When zinc-blende indium monoantimonide [F-43m] is calculated with DFT (LDA), the cell volume per atom is 34.0 Å³/atom. Measurements on it find a volume of 33.98 Å³/atom (diffraction).
We ran DFT-PBE on IrPtSi2 [P2_1/m] and found that its cell volume per atom is 14.9 Å³/atom.
We ran DFT-PBEsol on ZnSnAsP [Cc] and found that its cell volume per atom is 23.6 Å³/atom.
When Ga10Sb7PAs2 [Pm] is calculated with DFT-PBEsol, the cell volume per atom is 26.5 Å³/atom.
When scheelite calcium wolframate is calculated with DFT-PBE, the cell volume per atom is 13.6 Å³/atom. In the lab, it shows a volume of 13.03 Å³/atom (diffraction).
When Ta2NbC3 [I4/mmm] is calculated with PET-OMAD-S (machine-learned potential), the cell volume per atom is 11.0 Å³/atom.
We ran SevenNet-0 (machine-learned potential) on w-boron nitride and found that its cell volume per atom is 6.0 Å³/atom. In experiments on BN (F-43m), the volume is 5.91 Å³/atom (diffraction).
When In5AlAsNSb4 [Pm] is calculated with DFT-PBE, the cell volume per atom is 30.2 Å³/atom.
When rock-salt hafnium(IV) carbide is calculated with DFT (LDA), the cell volume per atom is 12.0 Å³/atom.
When V3Al3BiSb2 [C2] is calculated with PET-OMat-S (machine-learned potential), the cell volume per atom is 17.5 Å³/atom.
When BaSrTiNbO6 [Pmmm] is calculated with MACE-MPA-0 (machine-learned potential), the cell volume per atom is 13.4 Å³/atom.
When Ge3SSeTe [Cm] is calculated with PET-OMAD-S (machine-learned potential), the cell volume per atom is 22.7 Å³/atom.
When arsenopyrite iron arsenide sulfide is calculated with DFT-PBE (remark: doubtful), the cell volume per atom is 14.6 Å³/atom. When FeAsS (P21/c) is measured, the volume is 14.62 Å³/atom (diffraction).
We ran DFT-PBEsol on PbSi2GeSn2 [P3m1] and found that its cell volume per atom is 28.4 Å³/atom.
We ran PBEsol+D3 on AlInO3 [R3c] and found that its cell volume per atom is 10.2 Å³/atom.
When cubic calcium difluoride is calculated with DFT-PBE, the cell volume per atom is 14.0 Å³/atom. Experiment gives CaF2 (Fm-3m) a volume of 13.59 Å³/atom (298 K, diffraction).